DFT results

r2SCAN gives WTe2 [No. 62] (remark: doubtful: it includes the strain energy of another functional's geometry) a heat of formation of -0.10 eV/atom. In experiments on WTe2 (Pmn21), the formation enthalpy is -38 kJ/mol (single crystal, 298.15 K, fluorine combustion calorimetry).
MS2 predicts that Pt [Fm-3m] has a volume per atom of 14.9 Å³/atom. When it is measured, the volume is 15.09 Å³/atom (diffraction).
LDA predicts that TiHfSr2O6 [No. 225] (remark: doubtful: it includes the strain energy of another functional's geometry) has a heat of formation of -3.59 eV/atom.
PBEsol gives Ni8CoMn3 [No. 47] a ρ of 8.955 g cm⁻³, an average nearest-neighbor distance ⟨dNN⟩ of 2.462 angstrom, a unit cell dimension a of 3.485 angstrom, a lattice constant b of 3.525 angstrom, a lattice constant c of 10.46 angstrom and a mean distance between the manganese site and the 12 closest atoms of 2.475 angstrom.
HSE06@PBE predicts that SiSn [P-6m2] has a calculated energy gap of 0.74 eV.
revPBE gives MnTe2 [Pa-3] a magnetic moment of 1.09 Bohr magnetons per atom.
PBE predicts that CuPt-type GaInP2 (under biaxial strain of -2.4% in the (10-10) plane) has a calculated direct gap Eg,dir of 0.551 eV. Experiment gives unstrained Ga0.5In0.5P (CuPt-ordered, R3m) a band gap of 1.85 eV (298 K, ordered alloy, smallest gap observed).
r2SCAN gives RbKH4N2 [Pm] (+1.5% uniaxial strain along [100], other dimensions held) (remark: doubtful) a directionally averaged hole effective mass (harmonic mean) of 1.952 m₀.